PBE+D3(BJ) gives NbSnS4 [P2/m] a formation energy from the elements of -0.75 eV/atom. DFT-PBEsol gives NiMg [#221] a formation energy from the elements of -0.10 eV/atom. DFT-PBEsol predicts that NiAs-type PtSn [#194] has a formation energy from the elements of -0.60 eV/atom. In the lab, PtSn (P63/mmc) shows a formation enthalpy of -117.2 kJ/mol (298 K, direct calorimetry). PET-OMAD-S (machine-learned potential) predicts that a sheet of InGaSSe [R3m] (1 layer) (remark: doubtful: it includes the strain energy of another functional's geometry) has a formation energy from the elements of -0.50 eV/atom. DFT-PBEsol gives NbW3C4 [Pm-3m] a formation energy from the elements of -0.02 eV/atom. PET-MAD-S 1.6+D3(BJ) (machine-learned potential) gives PbZnSe2 [R3m] a formation energy from the elements of -0.54 eV/atom. PBE+D3(BJ) predicts that Zr2N2ClBr [#160] has a formation energy from the elements of -1.89 eV/atom. PET-OMat-S (machine-learned potential) gives a freestanding sheet of Hf2Sn2Se5S3 a formation energy from the elements of -0.86 eV/atom. r²SCAN+rVV10 gives HfZr2Ti2N5 [#71] (remark: doubtful: it includes the strain energy of another functional's geometry) a formation energy from the elements of -2.02 eV/atom. MACE-MPA-0 (machine-learned potential) predicts that RbH2CdOI3 [Cc] has a formation energy from the elements of -1.15 eV/atom. SevenNet-l3i5 (machine-learned potential) predicts that a freestanding sheet of NbWS3Se [#12] (1 layer) (remark: doubtful: it includes the strain energy of another functional's geometry) has a formation energy from the elements of -0.85 eV/atom. r²SCAN+D3(BJ)-ATM predicts that a freestanding sheet of WSSe [#6] (1 layer) has a formation energy from the elements of -0.74 eV/atom. DFT-PBE predicts that Nb2AsP [Imm2] has a formation energy from the elements of -0.85 eV/atom. PET-OMAD-S (machine-learned potential) gives In4AlAs3PSb [P1] a formation energy from the elements of -0.21 eV/atom. SevenNet-l3i5 (machine-learned potential) gives ordered Cd0.2Hg0.8Te [#119] a formation energy from the elements of -0.23 eV/atom. DFT (LDA) gives AlB2-type MoB2 (remark: doubtful: it includes the strain energy of another functional's geometry) a formation energy from the elements of -0.34 eV/atom. In experiments on it, the formation enthalpy is -96.2 kJ/mol (hexagonal, 298 K). PBE+D3(BJ) gives Hf3Se5S [#157] a formation energy from the elements of -1.39 eV/atom. MACE-MPA-0 (machine-learned potential) predicts that ZnTe [#181] has a formation energy from the elements of -0.34 eV/atom. As measured, ZnTe (F-43m) has a formation enthalpy of -28.1 kcal/mol (298 K). PET-OMat-S+D3(BJ) (machine-learned potential) predicts that BiSbSeTe2 [#160] has a formation energy from the elements of -0.25 eV/atom. PET-OMat-S+D3(BJ) (machine-learned potential) predicts that MoSTe [#186] has a formation energy from the elements of -0.61 eV/atom. r²SCAN+rVV10 gives TiGeSi [#15] (remark: doubtful: it includes the strain energy of another functional's geometry) a formation energy from the elements of -0.46 eV/atom. DFT-PBE gives ordered Sn0.25Si0.75O2 [#12] a formation energy from the elements of -2.28 eV/atom. SevenNet-l3i5 (machine-learned potential) gives SnGeSi2O8 [P1] a formation energy from the elements of -2.10 eV/atom. DFT-PBE predicts that Co3NiGeSi3 [#6] (remark: doubtful: it includes the strain energy of another functional's geometry) has a formation energy from the elements of -0.43 eV/atom. PBE+D4 predicts that SrGa2In2 [Imm2] (remark: doubtful: it includes the strain energy of another functional's geometry) has a formation energy from the elements of -0.28 eV/atom. SevenNet-l3i5 (machine-learned potential) gives TiS [#187] a formation energy from the elements of -1.50 eV/atom. Experimentally, TiS (P63/mmc) has a formation enthalpy of -65 kcal/mol (298 K). DFT (LDA) gives a freestanding sheet of CuSb4AlTe8 [#12] (1 layer) (remark: doubtful: it includes the strain energy of another functional's geometry) a formation energy from the elements of -0.06 eV/atom. DFT-PBE gives ordered Ga0.5In0.5P [#6] (remark: doubtful: it includes the strain energy of another functional's geometry) a formation energy from the elements of -0.30 eV/atom. PW91 gives Cs4PbCl6 [#167] (remark: doubtful: it includes the strain energy of another functional's geometry) a formation energy from the elements of -1.86 eV/atom. RPBE gives PtCuAl3 [#156] (remark: doubtful: it includes the strain energy of another functional's geometry) a formation energy from the elements of -0.57 eV/atom. DFT (LDA) predicts that Fe2O3 [R-3c] (remark: doubtful: it includes the strain energy of another functional's geometry) has a formation energy from the elements of -1.65 eV/atom. Measurements on Fe2O3 (α, R-3c) find a formation enthalpy of -825.5 kJ/mol (298 K). SevenNet-0+D3(BJ) (machine-learned potential) predicts that rutile TiO2 [P42/mnm] has a formation energy from the elements of -3.09 eV/atom. Experimentally, it has a formation enthalpy of -943.9 kJ/mol (298 K, CODATA review of thermochemical data).